Calculated properties

formula	symmetry	case	experiment	functional	remark	theoretical E<sub>gap</sub> [eV]
ordered AlAs<sub>0.125</sub>P<sub>0.375</sub>Sb<sub>0.5</sub>	No. 166	-	-	PBEsol	-	0.00
Ti2BN	Cmcm	(100) surface, 7.8 Å film	-	PBEsol	-	0.00
Nb<sub>2</sub>Fe intermetallic	No. 140	(100) surface, 9.0 Å thin film	-	PBEsol	-	0.00
(10-10)-oriented Ca<sub>3</sub>Ag<sub>3</sub>AsSb<sub>2</sub> surface	No. 189	6.3 Å thin film	-	SCAN+rVV10	-	0.00
(11-20) La2FeSnO6 surface	R-3	film 5.8 angstroms in thickness	-	r2SCAN+rVV10	not the ground state	0.66
SbSeCl	No. 166	sheet, number of layers: 2	-	r2SCAN+D3(BJ)	-	1.51
MoIr8	I4/mmm	-	-	HSE06	-	0.00
ordered MgZn<sub>1.5</sub>Cd<sub>0.5</sub>Hf	No. 69	-	-	GAM	-	0.00
tin platinum sulfide SnPt<sub>3</sub>S<sub>8</sub>	No. 10	sheet, number of layers: 3	-	r2SCAN+D3(BJ)	-	1.36
PdCuZnAl intermetallic	No. 216	(110) surface, 8.4 Å thin film	-	PBEsol	-	0.00
lithium iron chloride LiFeCl<sub>4</sub>	No. 82	(100) surface, 11.1 Å thin film	-	r²SCAN	-	1.77
IrCo<sub>2</sub>Pt intermetallic	No. 166	(11-20) surface, 5.3 Å thin film	-	HSE06	-	0.00
YIr<sub>4</sub>Ga<sub>6</sub> intermetallic	-	(001) film, around 9 Å in thickness, indices relative to the ordered structure's axes	-	r²SCAN	-	0.00
hafnium zirconium nitride Hf<sub>6</sub>Zr<sub>2</sub>N	No. 225	(111) surface, 15.4 Å thin film	-	HSE06	-	0.00
YBiV2O8	I-4m2	(100) surface, 3.6 Å film	bulk Bi0.5Y0.5VO4 (alloy, I41/amd): band gap 2.7 eV (diffuse reflectance onset)	PBEsol	-	3.19
(100)-oriented Ba<sub>4</sub>SbBiO surface	No. 107	5.2 Å thin film	-	HSE06	-	1.06